YPd2 (Fd-3m)
functional: DFT (LDA)
average volume per atom: 17.7 Å³/atom

WHgO4 (C2/c)
functional: DFT-HSE06
theoretical minimum direct energy gap: 4.178 eV

MoHf7 (I4/mmm), cell parameters taken from Ta7Mo
functional: vdW-DF-C09
density of states within about 0.2 eV of the Fermi energy: 1.242 states/eV per atom

AlZnAgSc (F-43m)
functional: DFT-PBEsol
elastic modulus C44: 62.25 GPa
Poisson's ratio (Hill): 0.334
polycrystalline longitudinal sound velocity: 4.957 km/s
transverse elastic wave velocity in the polycrystal: 2.477 km/s
θ_D^el: 324.4 K

GaS (R-3m), +2.4% uniaxial deformation along [11-20], cell otherwise fixed
functional: B3PW91
theoretical bandgap: 2.67 eV
experimental value: GaS (3-layer polytype, R-3m): band gap = 2.55 eV (film, room-temperature photoluminescence)

C18H10Cl2O2S2 (P-1), -1.5% strain applied along the [100] axis
functional: HSE06+D3
maximum first-shell O–neighbour separation r_max: 1.224 Å
strain averaged over the two transverse directions: 0.521 %

Sn3Ni3Ag (Cm)
functional: PET-OMat-S (machine-learned potential)
remark: without LO-TO splitting
highest Γ-point phonon frequency: 225 cm-1

InZr3N2 (P6_3/mmc), under 12 GPa pressure
functional: DFT-PBEsol
density of states within about 0.4 eV of the Fermi energy: 0.467 states/eV per atom

MnRb2I6 (Fm-3m), cell parameters taken from K2MnI6
functional: DFT-HSE06
theoretical bandgap: 0.00 eV

Ni2Ba3O6 (I4/mmm)
functional: DFT-r2SCAN
density of states within about 0.4 eV of the Fermi energy: 0.541 states/eV per atom
spin polarisation in the vicinity of the Fermi level: 26.71 %
largest atomic spin magnetic moment: 0.962 μB

La2NiSnO6 (P4/mmm), at 3 GPa
functional: DFT (LDA)
theoretical bandgap: 0.00 eV

Zr8C4O (P-4m2), (001)-plane biaxial strain: +1%
functional: WC
density of states within about 0.4 eV of the Fermi energy: 0.555 states/eV per atom

CsH3Cu2S2O10 (C2/m)
functional: DFT-PBEsol
average volume per atom: 12.6 Å³/atom

In2CN2O2 (P63/mmc)
functional: DFT (LDA)
average volume per atom: 12.3 Å³/atom

Ir7Nb5 (Pmm2), (001)-plane biaxial strain: +1.2%
functional: DFT-PBEsol
density of states within about 0.4 eV of the Fermi energy: 0.828 states/eV per atom
total energy per atom referenced to zero strain: 6.912 meV per atom
mean in-plane stress (negative in compression): 6.004 GPa

CuTl2Cl2Br2 (I4/mmm)
functional: MACE-MPA-0 (machine-learned potential)
elastic modulus C44: 2.79 GPa
Poisson's ratio (Hill): 0.385

Pt3CoFe2 (Cmmm)
functional: DFT-PBEsol
density of states within about 0.4 eV of the Fermi energy: 0.922 states/eV per atom
spin polarisation in the vicinity of the Fermi level: -44.78 %
largest atomic spin magnetic moment: 2.956 μB

InB4P5 (R3m)
functional: MS-B86bl
density of states within about 0.2 eV of the Fermi energy: 0.168 states/eV per atom

SrFe2O6 (P63/mcm)
functional: DFT-PBEsol
remark: not the ground state
lowest optical phonon frequency at Γ (imaginary shown as negative): 68.28 cm-1

WMnAg2O6 (R3)
functional: LAK
remark: doubtful: it includes the strain energy of another functional's geometry
formation enthalpy: -1.69 eV per atom

C20H14S2 (P2_1/c), under 4 GPa pressure
functional: SCC-DFTB+LJ (tight binding)
remark: doubtful
conduction-band effective mass: 4.35 m0

Ca2BO3F (R-3c)
functional: DFT-HSE06
average volume per atom: 22.1 Å³/atom

hcp Co (P63/mmc)
functional: SevenNet-0 (machine-learned potential)
compression modulus: 77 GPa
experimental value: bulk modulus = 191.4 GPa (300 K)

InS (Pnnm), -1.5% strain applied along the [100] axis
functional: DFT-r2SCAN
conduction-band effective mass: 0.35 m0
experimental value: unstrained InS (orthorhombic, Pnnm): electron mass = 0.4 m_e

Co2IrW (Cmcm), +1.6% biaxial (010) strain at constant perpendicular cell length
functional: DFT-PBEsol
magnetic moment: 0.16 μB/atom

Ga4TeSeS2, nanosheet, uniaxial Δa/a_0 = -0.75%, with a the shortest lattice vector
functional: DFT-PBEsol
direction-averaged hole mass m_h (harmonic mean): 0.209 m0
total energy per atom referenced to zero strain: 0.456 meV per atom
uniaxial stress (tension positive): -0.561 N/m

HgMg2S2Te (Imm2)
functional: MACE-MPA-0 (machine-learned potential)
lowest optical phonon frequency at Γ (imaginary shown as negative): 46.77 cm-1

FeSr2AsO6 (I4/m), spin-polarized, FM
functional: DFT-PBEsol
unit-cell parameter a: 5.435 Å
c: 7.730 Å
mass density: 5.846 g/cm³
mean nearest-neighbor separation: 2.024 Å

alpha-Bi2O3 (P21/c), +3% biaxial strain in the (001) plane
functional: DFT-r2SCAN
total energy per atom referenced to zero strain: 8.654 meV per atom
mean in-plane stress (negative in compression): 2.790 GPa

AuPdV2S4 (P312), +0.5% strain applied along the [0001] axis
functional: DFT-r2SCAN
density of states within about 0.4 eV of the Fermi energy: 0.458 states/eV per atom
total energy per atom referenced to zero strain: 0.487 meV per atom
σ_uniaxial (tensile > 0): 1.824 GPa

β-Mg2P2O7 (C2/m)
functional: DSH
theoretical bandgap: 9.76 eV

CdSe (P63/mmc), started as C2/m
functional: RPA@r2SCAN
formation enthalpy: -0.63 eV per atom
experimental value: CdSe (P63mc): formation enthalpy = -140 kJ/mol (298 K, thermochemical tables)